CsSn2Br5 (I4/mcm) (under uniaxial strain of -3% in the [110] direction) was studied in r2SCAN meta-GGA, where its lattice constant a equals 8.444 Å, its lattice constant c equals 15.85 Å, its density equals 4.526 g/cm³, its mean distance to the nearest neighbour equals 2.900 Å, its shortest distance from Br to its first shell of neighbours equals 2.733 Å and its longest distance from Br to its first shell of neighbours equals 3.142 Å. Experimentally, unstrained CsSn2Br5 (I4/mcm) has a = 8.504, c = 15.299 Å (powder, 295 K, synchrotron XRD). Within AM05, LiCa2AgP2 (P-6m2) is found to have a shear modulus (Hill average) of 41.13 GPa, a Young's modulus (Hill average) of 100.7 GPa, an elastic constant C11 of 142.8 GPa, an elastic constant C12 of 50.53 GPa and an elastic constant C13 of 28.74 GPa.